Formula & Space group & Case & Functional & Remark & Result & experiment \\
\hline
Sr-Au-Sn compound Sr$_2$Au$_2$Sn & P4/mbm, #127 & start: r²SCAN & G0W0@r2SCAN & - & excited-electron lifetime at 2 eV from one-shot GW 4.7 fs; electron λ$_{inel}$ (2 eV, G₀W₀) 1.9 nm; G0W0 hole lifetime at 2 eV 3.6 fs; G0W0 hole inelastic mean free path at 2 eV 2.1 nm; electron λ$_{inel}$ (5 eV, G₀W₀) 0.82 nm & - \\
Fe7Ni2 & P-3m1 & (10-10) surface & r2SCAN & - & surface energy σ 2.5 J/m2 & - \\
Ti-Pt-Zn compound TiPtZn$_2$ & Fm$\bar{3}$m, #225 & - & r2SCAN & - & volume per atom 14 Å³ per atom & - \\
hafnium digermanide & Cmcm, #63 & - & the Boltzmann equation for a metal (r2SCAN, scaled by Ziman's formula, with PBEsol's spin-orbit correction) & - & electrical resistivity due to phonon scattering at 77 K in the Ziman approximation, using r2SCAN with any correction for spin-orbit interaction 4.56 micro-ohm cm & - \\
calcium yttrium telluride (CaY$_2$Te$_3$) & P$\bar{3}$m1, #164 & - & r2SCAN+rVV10 & - & enthalpy of formation -1.7 eV per atom & - \\
D022-TiGa3 & I4/mmm & (101) surface & r2SCAN & - & surface energy σ 1.4 J/m2 & - \\
lithium selenate & P2$_1$/c, #14 & - & HSE06 & - & theoretical minimum vertical gap between the valence and conduction bands 4.13 eV & - \\
inverse spinel MgGa2O4 & Imma & - & Boltzmann equation in r2SCAN+U & - & κ$_C$/(κ$_P$ + κ$_C$) at T = 300 K (r2SCAN+U phonon BTE) 1.47 %; lattice thermal conductivity anisotropy κ$_{max}$/κ$_{min}$ at 300 K (r2SCAN+U, BTE) 1.11; smallest principal value of the lattice thermal conductivity tensor at 300 K from the Boltzmann transport equation with r²SCAN+U 28.56 W/(m K); mean phonon Γ/ω at 300 K (r2SCAN+U BTE) 1.06 %; average lattice thermal conductivity at 300 K from the Boltzmann transport equation with r2SCAN+U 29.69 W/(m K); average lattice thermal conductivity at 300 K for a grain size of 50 nm (r2SCAN+U) 9.2 W/(m K) & MgGa2O4 (spinel, Fd-3m): thermal conductivity 16.26 W/(m K) (single crystal, 298 K) \\
magnesium iron chromium oxide (MgFeCrO$_4$) & Imma, #74 & - & HSE06 & - & ω$_{max}$(Γ) in HSE06 without LO-TO splitting 681 1/cm; HSE06 integrated intensity of the strongest infrared band 1061 km/mol per formula unit; HSE06 total integrated infrared absorption intensity per unit volume 69.25 km/mol per Å³; HSE06 IR intensity ratio I$_{max}$/ΣI 21 % & - \\
K3AlTe3 & P21/c & - & r2SCAN & - & largest eigenvalue of κ$_{lat}$ (r2SCAN, phonon BTE, T = 300 K) 0.44 W/(m K) & - \\
SrLaMgTaO$_6$ & Pc, #7 & (1 1 0) slab & r2SCAN+rVV10 & - & surface energy σ 1.7 J/m2 & - \\
Hf-In compound HfIn & R$\bar{3}$m, #166 & - & r2SCAN & - & volume per atom 22 Å³ per atom & - \\
Si$_3$P$_4$ & I$\bar{4}$2m, #121 & temperature: 300 & HSE06 & - & κ$_L$ along c at 300 K (HSE06, phonon BTE) 38.20 W/(m K) & - \\
chalcopyrite CaGeN$_2$ & - & - & HSE06+D3 & - & theoretical band gap 4.3 eV & - \\
yttrium indium sulfide (Y$_3$InS$_6$) & Pnnm, #58 & (1 0 0) slab & r2SCAN & - & ionization potential 6.0 eV & - \\
silver ditungstate & P$\bar{1}$, #2 & (0 1 0) slab & r2SCAN & - & surface energy σ 0.3 J/m2 & - \\
zirconium tin nitride (Zr$_5$Sn$_3$N) & P6$_3$/mcm, #193 & - & Eliashberg theory (on r2SCAN's linear response, with PBEsol's spin-orbit correction) & - & Sommerfeld constant from r2SCAN with any spin-orbit coupling correction included 15.48 mJ/(mol K²); T$_c$ (anisotropic Eliashberg, r2SCAN, any SOC correction included) 0.5 K; electron-phonon mass enhancement parameter λ 0.43; isotropic Eliashberg T$_c$ (r2SCAN, SOC-corrected where applicable) 0.5 K; London magnetic penetration depth of the defect-free crystal (r2SCAN plus any SOC correction) 97 nm; ξ$_0$ (clean limit, r2SCAN + any SOC correction) 566 nm & - \\
Cd$_2$Sn$_2$Sb$_3$P & C2, #5 & - & r2SCAN+rVV10 & - & enthalpy of formation -0.1 eV per atom & - \\
Gd$_2$SiI$_2$ & P$\bar{3}$m1, #164 & - & r2SCAN & - & G-modulus 11 GPa; Young modulus 27 GPa & - \\
Cu$_2$TeS$_2$ & C2/m, #12 & (2 0 $\bar{1}$) slab & r2SCAN+rVV10 & perhaps lowered by a distortion & surface energy σ 0.2 J/m2 & - \\
CuCo$_2$(PO$_4$)$_2$ & P2$_1$/c, #14 & - & r2SCAN+U & - & G-modulus 30 GPa; Young modulus 81 GPa & - \\
Tm2Hg & Pnma & (001) surface & r2SCAN+rVV10 & - & surface energy σ 1.6 J/m2 & - \\
calcium niobium oxide (CaNb$_2$O$_4$) & Pbcm, #57 & - & PBE0 & - & net spin moment 0.0 Bohr magnetons per atom & - \\
K2CuTaSe4 & Fddd & - & r2SCAN & - & volume per atom 30 Å³ per atom & volume 28.92 Å³/atom (293 K, diffraction) \\